{"compound": "BaSrSbBr", "space_group": "R3m", "method": "DSH", "theoretical band gap [eV]": 2.1}
{"compound": "GaAl₄PAs₄", "space_group": "R3m", "system": "[11̄00], [112̄0] shear strain component = +2.25%", "method": "SCAN", "theoretical direct band gap [eV]": 1.617}
{"compound": "CaCdCu₄O₆", "space_group": "Pmm2", "system": "+0.5% isotropic strain within the (001) plane", "method": "PBEsol+DMFT", "highest long-lived on-site d-electron moment in the paramagnetic (PM) phase [μB]": 0.835, "largest instantaneous d-shell moment m_inst [μB]": 0.936}
{"compound": "YInCu₂Te₄", "space_group": "P2/m", "method": "r2SCAN", "volume [Å³ per atom]": 28}
{"compound": "Bi₄S₂SeTe₃", "space_group": "Imm2", "method": "BEEF-vdW", "E_form [eV atom⁻¹]": -0.1}
{"compound": "HfPdCu", "space_group": "I4mm", "system": "-0.5% isotropic strain within the (110) plane", "method": "HISS", "electronic DOS in a window of about ±0.2 eV centered on the Fermi energy [states/eV per atom]": 0.262, "⟨vF⟩ [10⁵ m/s]": 7.023, "E(ε) − E(0) [meV/atom]": 0.916, "average of the two in-plane principal stresses (tension taken as positive) [GPa]": -1.878}
{"compound": "ordered Cd₀.₁₂₅Zn₀.₈₇₅O", "space_group": "P3m1", "system": "+1% isotropic strain within the (112̄0) plane", "method": "PBEsol", "volume [Å³ per atom]": 12}
{"compound": "ScTiSnN", "space_group": "P3̄m1", "method": "r2SCAN", "cell length a [Å]": 3.224, "cell length c [Å]": 13.91, "density ρ [g cm⁻³]": 5.980, "mean nearest-neighbour distance [Å]": 2.366}
{"compound": "TiWAlC", "space_group": "P-6m2", "system": "-1% uniaxial strain along [1-100]", "method": "r2SCAN", "electronic DOS in a window of about ±0.2 eV centered on the Fermi energy [states/eV per atom]": 0.556, "E(ε) − E(0) [meV/atom]": 1.221, "tension-positive uniaxial stress [GPa]": -2.970}
{"compound": "Pb₄SSeTe₂", "space_group": "Imma", "system": "Imma-type order, 62% pairs of dissimilar atoms", "method": "PBEsol", "relative energy vs. Cmmm ordering [meV/atom]": -10.78}
{"compound": "KGaSe₂", "space_group": "I4̄2d", "method": "PET-OMAD-S (machine-learned potential)", "E_form [eV atom⁻¹]": -0.9}
{"compound": "Ta₂V₂CrRh", "space_group": "P2/m", "method": "mBEEF", "remark": "doubtful: it includes the strain energy of another functional's geometry", "relative energy vs. Amm2 ordering [meV/atom]": 37.11}
{"compound": "MnPdS₂", "space_group": "R3̄m", "method": "PBEsol", "E_form [eV atom⁻¹]": -0.5}
{"compound": "HgCN₂", "space_group": "P2₁/c", "method": "DD-r²SCANH", "strong-absorption onset (α = 10 μm⁻¹) [eV]": 4.662, "R at 589 nm [%]": 12.64, "real part of the complex refractive index at 589 nm": 2.103, "optical extinction coefficient at a wavelength of 589 nm": 0.000, "real part of the complex refractive index at 193 nm": 2.142, "optical extinction coefficient at a wavelength of 193 nm": 1.048}
{"compound": "Cu3AsS4", "space_group": "Pmc21", "method": "HSE06", "theoretical band gap [eV]": 0.0, "measured": "Cu3AsS4 (Pmn21): band gap 1.28 eV (powder, diffuse reflectance absorption edge)"}
{"compound": "Cd3Hg2Zn3S8", "space_group": "P3m1", "method": "PET-OMat-S (machine-learned potential)", "volume [Å³ per atom]": 24}
{"compound": "Ta₃Ni₂", "space_group": "I4/mmm", "method": "r2SCAN", "density ρ [g cm⁻³]": 14.56, "mean nearest-neighbour distance [Å]": 2.640, "cell length a [Å]": 3.153, "cell length c [Å]": 15.14, "average of the 14 shortest interatomic distances from the Ni site [Å]": 2.792}
{"compound": "Mg₂NiGaO₆", "space_group": "R3", "method": "SCAN", "electronic DOS in a window of about ±0.2 eV centered on the Fermi energy [states/eV per atom]": 0.510, "near-EF spin polarization [%]": -98.50, "highest spin magnetic moment among all atomic sites [μB]": 0.200}
{"compound": "Sr2AlNbO6", "space_group": "Fm-3m", "system": "-1.5% biaxial strain in the (001) plane", "method": "LMBJ", "effective mass of electrons [m0]": 1.16}
{"compound": "C3H12GaN", "space_group": "R3m", "method": "r²SCAN+D4", "remark": "doubtful", "effective mass of electrons [m0]": 2.10}
{"compound": "Rh₂RuAl₄", "space_group": "R3m", "system": "-1% isotropic strain within the (0001) plane", "method": "HISS", "volume [Å³ per atom]": 14}
{"compound": "TiVIr₆", "space_group": "P6̄m2", "method": "PBEsol", "electronic DOS in a window of about ±0.2 eV centered on the Fermi energy [states/eV per atom]": 0.608}
{"compound": "CaReSb₂", "space_group": "P4/nmm", "system": "constrained to the CaMnSb₂ lattice", "method": "PBEsol+SOC", "theoretical band gap [eV]": 0.0}
{"compound": "FeAu", "space_group": "R3̄m", "system": "moments aligned ferromagnetically", "method": "OFR2", "volume [Å³ per atom]": 15}